First-principles data

1. L21 VCo₂Al: SCAN+rVV10 average volume per atom 11.5 Å³/atom
2. rhombohedral In₄AlP₂Sb₃ (R3m): r2SCAN crystallographic density Dx 5.039 g/cm3, average distance from each atom to its closest neighbor 2.626 angstrom, lattice parameter along the a axis 4.399 angstrom, unit cell dimension c 53.88 angstrom, mean first-shell distance at the Al site 2.365 angstrom
3. zinc-blende mercury(II) selenide: r2SCAN (remark: without LO-TO splitting) highest optical phonon frequency at Γ 115 cm⁻¹; vs measured: highest zone-centre phonon = 132 cm⁻¹ (far-infrared reflectivity)
4. rhombohedral CdNiC₂O₆ (R3̄), -1% isotropic strain within the (0001) plane: SevenNet-0 (machine-learned potential) wavenumber of the lowest-lying optical phonon at the Brillouin zone centre (negative if imaginary) 117.5 cm⁻¹
5. rhombohedral PbCdSe₂ (R3̄m): r2SCAN ΔEf -0.66 eV per atom
6. IrO2 (P42/mnm), +2% uniaxial strain along [110]: mBEEF DOS near EF (about ±0.2 eV) 0.493 states/eV per atom, E_strained − E_unstrained 5.516 meV atom⁻¹, uniaxial stress (+ tensile, − compressive) 8.654 GPa
7. tetragonal ordered Ta₀.₆₂₅Nb₀.₃₇₅ (P4/mmm): PBEsol resistivity ρ at 300 K 15.9 μΩ cm
8. cubic ruthenium monosilicide (RuSi) (F4̄3m): PBEsol average volume per atom 18.2 Å³/atom